Calculated properties

| Crystal | Space group | Case | Theory | Remark | Result | experiment |
|---|---|---|---|---|---|---|
| Cu2ZnPbSe4 | I-42m | - | PBEsol | doubtful; metallic, and in good metals electrons carry most of the heat; the lattice part leaves out scattering by electrons, so may be too high | average κ_L at 300 K 5.492 W/(m K); phonon thermal conductivity κ_ph in the plane normal to c at 300 K 5.729 W/(m K); lattice contribution to the c-axis thermal conductivity at 300 K 5.017 W/(m K); mean κ_lat of the monoisotopic crystal at T = 300 K 5.539 W/(m K) | - |
| Ba3NiO4 | I4/mmm | - | PET-MAD-S 1.6 (machine-learned potential) | - | frequency of the lowest Γ-point optical mode (negative values denote imaginary frequencies) -53.09 cm-1 | - |
| Cu4Ag4Ge | I4/mmm | - | vdW-DF-cx | - | mean density of states in a window of roughly ±0.4 eV centred on E_F 0.280 states/eV per atom; mixing energy relative to Cu8Ge and Ag8Ge in the I4/mmm structure 104.1 meV/atom | - |
| Ga2Al2N3P | P3m1 | +0.8% biaxial strain in the (0001) plane | LDA | - | calculated band gap E_g 0.00 eV | - |
| BaSr3Ca4Sn4 | Pm | - | r2SCAN | - | atomic volume 35.8 Å3/atom | - |
| Ga5N2P2Sb | R3m | - | r2SCAN | - | a 3.671 Å; c 46.35 Å; mass density 5.160 g/cc; mean nearest-neighbour (NN) spacing 2.154 Å | - |
| BaSrHf3S8 | Cm | - | r2SCAN | - | mean electronic dielectric constant ε_∞ 5.602; orientationally averaged refractive index in the long-wavelength limit 2.367 | - |
| Sc3Rh3Fe2CoCd3 | Imm2 | - | PBEsol+DMFT | - | largest paramagnetic-state d-shell local moment at long times 2.069 Bohr magnetons; maximum instantaneous local moment of a d shell 2.391 Bohr magnetons | - |
| RbLaSSe | R3m | - | HSE06 | - | E_f -2.05 eV atom⁻¹ | - |
| BaYSe2F | P4/mmm | -1% biaxial strain in the (001) plane | PBEsol | - | atomic volume 25.9 Å3/atom | - |
| CaLaZn3In | P3m1 | - | r2SCAN | - | frequency of the lowest Γ-point optical mode (negative values denote imaginary frequencies) 55.63 cm-1 | - |
| InVO4 | Cmcm | - | PET-MAD-S 1.6 (machine-learned potential) | - | atomic volume 13.6 Å3/atom | volume 13.53 Å³/atom (diffraction) |